Simulation summary

hexagonal AlBN2 (P-62m, #189), at p = 4 GPa / rev-vdW-DF2 / change in volume -8.458 %
HfSe2 (P63/mmc) / rev-vdW-DF2 / energy relative to the octahedral (1T) structure 188.0 meV/atom
orthorhombic BiAgSeCl2 (Cmcm, #63), keeping the AgBiSCl2 lattice / rev-vdW-DF2 / mean distance to the nearest neighbour 2.701 Å / mean distance from the Se site to its 4 nearest neighbours 2.628 Å
rock-salt CsI, (001) plane strained biaxially by -1.5% / GGA-PBEsol / density 3.969 g/cm³ / mean distance to the nearest neighbour 3.765 Å / shortest distance from Cs to its first shell of neighbours 3.765 Å / longest distance from Cs to its first shell of neighbours 3.834 Å / strain normal to the (001) plane 0.318 % [measured: unstrained CsI (Pm-3m): density 4.53 g/cm³]
AlRuN2 (R-3m) / GGA-PBEsol / density 7.263 g/cm³ / mean distance to the nearest neighbour 2.043 Å / lattice constant a 2.868 Å / lattice constant c 15.02 Å / mean distance from the Ru site to its 6 nearest neighbours 2.148 Å
Ge5Si7 (P3m1) / GFN1-xTB (tight binding) / shear modulus (Hill average) 38.52 GPa / Young's modulus (Hill average) 99.14 GPa / elastic constant C11 135.8 GPa / elastic constant C12 54.26 GPa / elastic constant C13 40.80 GPa / elastic constant C33 154.7 GPa
tetragonal lanthanum oxide La2O3 (P-4m2, #115) / GGA-PBEsol / shear modulus (Hill average) 38.90 GPa / Young's modulus (Hill average) 103.0 GPa / elastic constant C11 168.8 GPa / elastic constant C12 75.86 GPa / elastic constant C13 56.36 GPa
trigonal Mo2Nb2Se5Te3 (P3m1, #156) / optB88-vdW (remark: doubtful: it includes the strain energy of another functional's geometry) / formation energy -0.52 eV per atom
cubic ruthenium silicide RuSi2 (Fm-3m, #225) / GGA-PBE / lattice constant a 5.679 Å / density 5.701 g/cm³ / mean distance to the nearest neighbour 2.459 Å / shortest distance from Ru to another atom 2.459 Å
tetragonal cadmium nickel fluoride CdNiF4 (P4/mmm, #123) / LDA (remark: not the ground state) / net magnetic moment 0.00 μB per atom
cubic Hg2CuSn intermetallic (Fm-3m, #225) / r²SCAN / calculated band gap 0.00 eV
rhombohedral manganese cobalt tin oxide MnCoSn2O6 (R3, #146), (0001) plane strained biaxially by -1.5% / CHGNet 0.3.0 (machine-learned potential) (remark: not the ground state) / volume 11.9 Å³ per atom
rhombohedral sodium yttrium fluoride NaYF4 (R-3m, #166), uniaxial [0001] strain of +0.5% / GGA-PBE / calculated smallest direct gap 6.779 eV
orthorhombic hafnium zirconium oxide Hf3ZrO8 (Pmm2, #25), (100) plane strained biaxially by +2.25% / WC / calculated smallest direct gap 4.314 eV
LaIr3Si2 (P6/mmm) / SevenNet-l3i5 (machine-learned potential) / volume 17.1 Å³ per atom
orthorhombic copper bismuth fluoride CuBiF4 (Cmmm, #65), at p = 12 GPa / revTPSS (remark: doubtful) / density of states within about 0.2 eV of the Fermi level 0.329 states/eV per atom
tetragonal barium tin zirconium oxide Ba2SnZrO6 (P4/mmm, #123) / GGA-PBEsol / elastic constant C33 305.0 GPa / elastic constant C44 91.02 GPa
orthorhombic Ge2SSe (Pmn2_1, #31), (010) plane strained biaxially by +2.4% / TASK (remark: doubtful) / hole mass (harmonic mean over directions) 1.112 m_e
hexagonal gold chloride AuCl (P6_3mc, #186) / GGA-PBE (remark: doubtful: it relaxed to a cell whose proportions differ from the given one's by over 8%) / lowest optical phonon at the zone centre (negative if imaginary) -70.86 cm⁻¹
orthorhombic lithium lanthanum gold oxide LiLa4AuO8 (Cmmm, #65), uniaxial [001] strain of +3% / PET-OMat-S (machine-learned potential) / volume 15.2 Å³ per atom [measured: unstrained LiLa4AuO8 (Cmmm): volume 14.80 Å³/atom (diffraction)]
trigonal K3Cl2Br (P-3m1, #164), (0001) plane strained biaxially by +1% / GGA-PBE / volume 29.6 Å³ per atom
rhombohedral strontium europium silicide Sr3EuSi8 (R32, #155) / r²SCAN / volume 23.0 Å³ per atom
tetragonal Mg5Se4Te (I-4m2, #119) / PET-OMat-S (machine-learned potential) / shear modulus (Hill average) 14.47 GPa / Young's modulus (Hill average) 38.93 GPa / elastic constant C11 65.68 GPa / elastic constant C12 24.30 GPa / elastic constant C13 36.01 GPa / elastic constant C33 52.79 GPa
monoclinic tantalum niobium chromium nitride Ta3NbCr2N6 (Pm, #6), ferromagnetic / vdW-DF-C09 / density of states within about 0.4 eV of the Fermi level 0.430 states/eV per atom / spin polarisation near the Fermi level 62.34 % / largest spin moment on one atom 1.433 μB
orthorhombic PVO4 (Cmcm, #63), ferromagnetic / rSCAN / net magnetic moment 0.33 μB per atom
ZrTaAlC (P-3m1) / GGA-PBE / density of states within about 0.2 eV of the Fermi level 0.331 states/eV per atom
NaTaSO2 (P4/mmm), +1% biaxial strain in the (110) plane / r²SCAN / energy relative to the unstrained cell 2.286 meV/atom / mean in-plane stress, positive in tension 2.546 GPa
InAlO2 (R-3m) / SevenNet-l3i5 (machine-learned potential) / formation energy -1.97 eV per atom
orthorhombic scandium lead tin oxide Sc2PbSnO6 (Pmm2, #25) / GGA-PBEsol / volume 15.8 Å³ per atom
monoclinic sodium chromium oxide NaCrO2 (C2/m, #12), (001) plane strained biaxially by +1.5% / GGA-PBEsol / hole mass (harmonic mean over directions) 2.366 m_e / largest spin moment on one atom 2.708 μB / energy relative to the unstrained cell 3.851 meV/atom / mean in-plane stress, positive in tension 4.350 GPa
orthorhombic hafnium zirconium oxide HfZrO4 (Pmmn, #59), (001) plane strained biaxially by -1% / GGA-PBEsol / energy relative to the unstrained cell 4.416 meV/atom / mean in-plane stress, positive in tension -6.126 GPa
trigonal tin silicide SnSi3 (P3m1, #156), uniaxial [11-20] strain of +1.6% / LDA / lowest optical phonon at the zone centre (negative if imaginary) 63.21 cm⁻¹